Calculated properties

When CoS (F-43m, #216) is calculated with r²SCAN, the average volume per atom is 14.9 Å3/atom. When CoS (P63/mmc) is measured, the volume is 12.66 Å³/atom (diffraction).
We ran DFT-LDA on Y2Zr2GeSi (P4mm) and found that its average volume per atom is 21.6 Å3/atom.
We ran r²SCAN on Ti2Ir3Al (P4/mmm) and found that its average volume per atom is 14.4 Å3/atom.
We ran DFT-LDA on SbAlO2S (P4mm, #99) and found that its average volume per atom is 14.3 Å3/atom.
We ran DFT-LDA on GaAlAs2 (P2/m) and found that its average volume per atom is 22.8 Å3/atom.
We ran PET-OMat-S (machine-learned potential) on La2NiZn (Amm2, #38) and found that its average volume per atom is 25.4 Å3/atom.
When SnGe5C2 (R3m) is calculated with PET-OMAD-S (machine-learned potential), the average volume per atom is 18.4 Å3/atom.
When LaZnSi (P-6m2, #187) is calculated with r²SCAN, the average volume per atom is 22.6 Å3/atom.